Calculations on Co2NiCu (Cm) with r2SCAN yield a density of electronic states g(E) within roughly 0.2 eV on either side of the Fermi level of 0.809 states/eV per atom, an average Fermi velocity of 3.063 10⁵ m/s, a spin polarization around the Fermi energy of -66.47 % and a max. atomic spin moment ms of 1.877 μB.
With GFN1-xTB (tight binding), we obtain for trigonal GeBi4Te7 (P-3m1, trigonal) (under 4 GPa) a volume per atom of 27.5 A^3/atom.
Calculations on orthorhombic chromium tantalate (Pmn2_1, orthorhombic) (FM spin arrangement) with PBE+U yield a max. atomic spin moment ms of 3.013 μB.
With PW91, we obtain for BiAs3Se2Te4 (Imm2) (remark: doubtful: it includes the strain energy of another functional's geometry) a formation energy per atom of 0.06 eV/atom.
With GFN1-xTB (tight binding), we obtain for GeC (P63/mmc) (remark: doubtful: it relaxed to a cell whose proportions differ from the given one's by over 8%) a theoretical band gap of 1.80 eV.
Calculations on zinc-blende ZnSe (F-43m) with HSE06@PBE yield a theoretical band gap of 2.29 eV. In experiments on it, the band gap is 2.58 eV (298 K).
Calculations on trigonal Sn7Si5 (P3m1, trigonal) with PET-OMat-S (machine-learned potential) (remark: without LO-TO splitting) yield a maximum zone-center phonon frequency (no LO-TO splitting) of 429 cm^-1.
With PBEsol, we obtain for a sheet of TaWS2Se2 a formation energy per atom of -0.83 eV/atom.
Calculations on beta-tantalum metal (P4_2/mnm, tetragonal) with MACE-MPA-0 (machine-learned potential) yield a volume per atom of 18.7 A^3/atom. When Ta (P-421m) is measured, the volume is 18.44 Å³/atom (295 K, diffraction).
With revPBE, we obtain for tetragonal magnesium chromite (I4_1/amd, tetragonal) a theoretical band gap of 1.51 eV. In the lab, MgCr2O4 (Fd-3m) shows a band gap of 3.47 eV (nanostructure, UV-vis absorbance).
With SevenNet-0+D3(BJ) (machine-learned potential), we obtain for ScSb3Se3Te3 (R3m) a wavenumber of the lowest-lying optical phonon at the Brillouin zone centre (negative if imaginary) of 14.72 cm^-1.
Calculations on WMo7N8 (P3m1) with r2SCAN+SOC yield a density of electronic states g(E) within roughly 0.4 eV on either side of the Fermi level of 0.358 states/eV per atom.
Calculations on a sheet of WSeTe (+2% uniaxial strain in its plane, at right angles to a shortest lattice vector) with PBEsol yield a hole effective mass mh* harmonically averaged over directions of 0.428 mₑ, an energy relative to the unstrained structure of 4.075 meV per atom and a 2D uniaxial stress σ (positive in tension) of 2.053 N/m.
Calculations on orthorhombic ordered Mg0.5Zn0.5O (Pmn2_1, orthorhombic) with PBEsol yield a wavenumber of the lowest-lying optical phonon at the Brillouin zone centre (negative if imaginary) of 109.0 cm^-1.
Calculations on tetragonal ordered Hf0.5Zr0.5Se2 (P-4m2, tetragonal) with PBEsol (remark: doubtful: the gap is so narrow that the bands may be crossed or inverted) yield a theoretical band gap of 0.12 eV.
With PBE+D3(BJ), we obtain for zinc-blende gallium(III) arsenide (under uniaxial strain of +1.6% in the [110] direction) an energy relative to the unstrained structure of 1.933 meV per atom and a tension-positive uniaxial stress of 1.662 GPa.
With PBEsol, we obtain for cubic Cr4AlCuS8 (F-43m, cubic) (-1.5% equibiaxial strain in (001)) a net magnetization of 0.85 μB per atom.
Calculations on a 2D form of VSeTe (uniaxial Δa/a0 = +3%, with a the shortest lattice vector) with PBE yield a resulting in-plane strain in the transverse direction of -1.018 %.
With optB88-vdW, we obtain for Pb2Si3C5 (P3m1) a formation energy per atom of 0.71 eV/atom.
Calculations on PbSi5N8 (R-3m) (+3% biaxial strain in the (0001) plane) with r2SCAN yield an εs of 17.1.
With PW91, we obtain for tetragonal ordered Si0.5Ge0.5 (I-4m2, tetragonal) a modulus of rigidity (Hill average) of 53.98 GPa, a polycrystalline Young's modulus (Hill) of 130.4 GPa, an elastic modulus C11 of 154.1 GPa, an elastic modulus C12 of 22.89 GPa and an elastic modulus C13 of 46.94 GPa.
With SCAN, we obtain for monoclinic SnZrSe4 (P2/m, monoclinic) (at the lattice parameters of TiSnSe4) a density of electronic states g(E) within roughly 0.2 eV on either side of the Fermi level of 0.206 states/eV per atom.
Calculations on monoclinic ordered GeS0.125Se0.875 (Pm, monoclinic) (+1.2% equibiaxial strain in (001)) with rev-vdW-DF2 yield a length of lattice vector a of 4.445 Å, a b-axis lattice constant of 7.821 Å, a cell length c of 10.93 Å, a ρ_calc of 5.095 g cm⁻³, an average nearest-neighbor distance of 2.556 Å and a shortest S–X distance (X in the first shell) of 2.447 Å.
Calculations on Ti2Cl3Br3 (Pm) with PET-OMat-S (machine-learned potential) (remark: doubtful: it includes the strain energy of another functional's geometry) yield a formation energy per atom of -1.61 eV/atom.